Calculated properties

crystal  space group  method  average volume per atom [Å3/atom]  measured
trigonal AsSbCl₃I₃  P3  r²SCAN+D3(BJ)  37.6  -
tetragonal silica  I4̄  Vashishta (force field)  15.3  SiO2 (P3121): volume = 12.58 Å³/atom (diffraction)
In3Sn  I4/mmm  MACE-MPA-0 (machine-learned potential)  27.3  -
Cs2SnI6  Fm-3m  GGA-PBEsol  42.9  volume = 43.67 Å³/atom (293 K, diffraction)